formula, symmetry, system, method, remark, result, measured
monoclinic Zr5O2N4, "C2/m, monoclinic", (131) slab, r²SCAN, -, surface energy per unit area 1.3 J/m^2, -
Sc3SbTe3, P21/m, -, r2SCAN+rVV10, -, enthalpy of formation -1.3 eV/atom, -
FeNi4, I4/m, (121) surface, RPBE, -, energy of oxygen adsorption with the revised Perdew–Burke–Ernzerhof (RPBE) functional 0.047 eV, -
CaPdCu, Imma, (101) surface, r²SCAN, -, work function Φ 2.9 eV, -
tetragonal AuInSe2, "I-42d, tetragonal", -, r2SCAN+rVV10, -, computed E_gap 0.0 eV, -
HfTiO4, P2/c, no spin, r²SCAN, -, enthalpy of formation -3.5 eV/atom, "HfTiO4 (orthorhombic alpha-PbO2 type, disordered, Pbcn): formation enthalpy -2034 kJ/mol (powder, 298 K, oxide-melt solution calorimetry with tabulated oxide enthalpies)"
rhombohedral KSmSe2, "R-3m, rhombohedral", -, DD-RSH-CAM, 4f levels left out, computed band gap energy Eg from DD-RSH-CAM 3.22 eV, -
Ta24W7Co, Fmmm, -, r²SCAN, -, enthalpy of formation -0.1 eV/atom, -